{"formula": "MgBi2F8", "sg": "C2/m, monoclinic", "xc": "rVV10", "electron effective mass m* [m₀]": 1.41}
{"formula": "ZnPbP2", "sg": "I-42d, tetragonal", "case": "+2% biaxial strain in the (001) plane", "xc": "HISS", "volume [Å3/atom]": 24.0}
{"formula": "Ca3Mg2Al", "sg": "P4/mmm", "xc": "r²SCAN+SOC", "density of states N(E) averaged over approximately EF ± 0.4 eV [states/eV per atom]": 0.647}
{"formula": "Al2InP3", "sg": "P6322", "case": "-3.6% biaxial strain in the (10-10) plane", "xc": "TM", "volume [Å3/atom]": 16.8}
{"formula": "wurtzite zinc telluride", "xc": "HSE06", "computed bandgap [eV]": 2.25, "experiment": "ZnTe (P63mc): band gap = 2.3 eV (nanostructure, micro-photoluminescence of single nanowires at room temperature)"}
{"formula": "TiNbZn2", "sg": "P4/mmm, tetragonal", "case": "-2% uniaxial strain along [100]", "xc": "PET-MAD-S 1.6 (machine-learned potential)", "volume [Å3/atom]": 15.3}
{"formula": "Zr2MoCu", "sg": "Fm-3m", "xc": "PBEsol", "elastic tensor component C44 [GPa]": 65.22, "intraband plasma frequency ωp (isotropic average) [eV]": 4.929, "directionally averaged resistivity–mean free path product [10⁻¹⁶ Ω m²]": 9.795, "VRH Poisson's ratio": 0.336, "vL (polycrystal) [km/s]": 5.221, "shear sound speed (polycrystalline) [km/s]": 2.595}
{"formula": "PdNi2ZnCd2", "sg": "I4mm, tetragonal", "xc": "WC", "density of states N(E) averaged over approximately EF ± 0.4 eV [states/eV per atom]": 0.417}
{"formula": "HfGe2", "sg": "Cmcm", "case": "-2% uniaxial strain along [001]", "xc": "PBEsol", "density of states N(E) averaged over approximately EF ± 0.2 eV [states/eV per atom]": 0.271, "E(ε) − E(0) [meV atom⁻¹]": 3.785, "uniaxial stress (tension positive) [GPa]": -3.518}
{"formula": "Ta5Ni", "sg": "P-1, triclinic", "xc": "PET-OMat-S (machine-learned potential)", "volume [Å3/atom]": 17.1}
{"formula": "rock-salt rubidium chloride", "xc": "LDA", "volume [Å3/atom]": 32.4, "experiment": "volume = 35.60 Å³/atom (diffraction)"}
{"formula": "ordered In0.25Ga0.5Al0.25Sb", "sg": "Amm2, orthorhombic", "xc": "r²SCANh", "computed bandgap [eV]": 0.89}
{"formula": "RuRh2Pt", "sg": "I-4m2, tetragonal", "case": "+1% uniaxial strain along [001]", "xc": "r2SCAN", "lowest zone-center optical phonon frequency (negative if imaginary) [cm⁻¹]": 154.2}
{"formula": "Sc3HfSn2C2", "sg": "P3m1, trigonal", "xc": "LAK", "volume [Å3/atom]": 18.5}
{"formula": "RbNaPtF6", "sg": "P312, trigonal", "xc": "PBEsol", "lowest zone-center optical phonon frequency (negative if imaginary) [cm⁻¹]": 47.45, "orientationally averaged electronic relative permittivity εr,∞": 2.078, "static refractive index n(0) averaged over directions": 1.441, "birefringence n∥ − n⊥ relative to the optic axis": -0.022}
{"formula": "ordered Mg0.25Hg0.75Se0.25Te0.75", "sg": "R3m, rhombohedral", "xc": "PET-MAD-S 1.6 (machine-learned potential)", "volume [Å3/atom]": 33.5}